{"compound": "Mg₂ZnNi", "space_group": "P4/mmm", "method": "DFT-HSE06", "calculated E_gap [eV]": 0.00}
{"compound": "ordered Ta₀.₅Nb₀.₅As₀.₅P₀.₅", "space_group": "Pmm2", "method": "HSE12s", "calculated E_gap [eV]": 0.00}
{"compound": "YTiAl", "space_group": "P4/nmm", "method": "DFT-HSE06", "calculated E_gap [eV]": 0.00}
{"compound": "ZrCuAg2", "space_group": "I-4m2", "system": "on the lattice of ZrAuAg2", "method": "r²SCAN-L", "calculated E_gap [eV]": 0.00}
{"compound": "Cd6S2Se3Te", "space_group": "P3m1", "method": "DFT-HSE06", "calculated E_gap [eV]": 0.84}
{"compound": "SrPdO₃", "space_group": "P6₃22", "method": "DD-PBE0", "calculated E_gap [eV]": 3.74}
{"compound": "Cs3F2Br", "space_group": "P-3m1", "method": "DFT-HSE06", "calculated E_gap [eV]": 5.42}
{"compound": "Ga3In2As4Sb", "space_group": "Cm", "method": "DFT-HSE06", "calculated E_gap [eV]": 0.63}
{"compound": "SrAu₂GeS₂Se₂", "space_group": "C2", "method": "DFT-HSE06", "remark": "doubtful: it relaxed to a cell whose proportions differ from the given one's by over 8%", "calculated E_gap [eV]": 2.18}
{"compound": "ordered Hg₀.₄Cd₀.₆S₀.₈Se₀.₂", "space_group": "R3m", "system": "biaxially strained by +1% in the (0001) plane", "method": "HISS", "calculated E_gap [eV]": 1.16}
{"compound": "half-Heusler HfPdSn", "space_group": "F4̄3m", "system": "P = 1 GPa", "method": "DFT-PBEsol", "calculated E_gap [eV]": 0.40}
{"compound": "SrPdSb", "space_group": "P-6m2", "system": "+3% uniaxial strain along [1-100]", "method": "DFT-HSE06", "calculated E_gap [eV]": 0.00}
{"compound": "CdSnPAs", "space_group": "I2₁2₁2₁", "system": "+2% (100) biaxial strain, out-of-plane dimension fixed", "method": "HISS", "calculated E_gap [eV]": 0.93}
{"compound": "ZrS3", "space_group": "P21/m", "system": "+0.75% uniaxial strain along [100]", "method": "LC-ωPBE", "calculated E_gap [eV]": 6.88, "experimental value": "unstrained ZrS3 (ZrSe3 type, P21/m): optical gap = 2.2 eV (optical absorption)"}
{"compound": "GeGa₂O₄", "space_group": "Ama2", "system": "biaxially strained by -2% in the (010) plane", "method": "HSE12", "calculated E_gap [eV]": 5.07}
{"compound": "ScY4N5", "space_group": "I4/m", "method": "mBJ", "calculated E_gap [eV]": 1.09}
{"compound": "FeCo₂Ga₄", "space_group": "I4/mmm", "method": "DFT-PBEsol", "calculated E_gap [eV]": 0.00}
{"compound": "BaIrRhO₆", "space_group": "P312", "system": "+1% uniaxial strain parallel to [0001]", "method": "HISS+SOC", "remark": "doubtful", "calculated E_gap [eV]": 0.36}
{"compound": "PtTe", "space_group": "R3̄m", "system": "biaxially strained by +0.8% in the (0001) plane", "method": "rVV10", "calculated E_gap [eV]": 0.00, "experimental value": "unstrained PtTe (R-3m): band gap = 0 eV (a metal, no gap)"}
{"compound": "Fr₂BaPbF₆", "space_group": "R3", "method": "DFT-HSE06", "calculated E_gap [eV]": 5.99}
{"compound": "ScPdAg", "space_group": "Cmcm", "method": "DFT-PBEsol", "calculated E_gap [eV]": 0.00}
{"compound": "AlGaSi2O6", "space_group": "P31m", "method": "DFT-HSE06", "calculated E_gap [eV]": 5.63}
{"compound": "PbB2SnO6", "space_group": "R-3", "system": "+2% uniaxial strain along [0001]", "method": "DFT-HSE06", "calculated E_gap [eV]": 4.96}
{"compound": "PtGeSTe", "space_group": "C2/m", "method": "BLYP", "calculated E_gap [eV]": 0.00}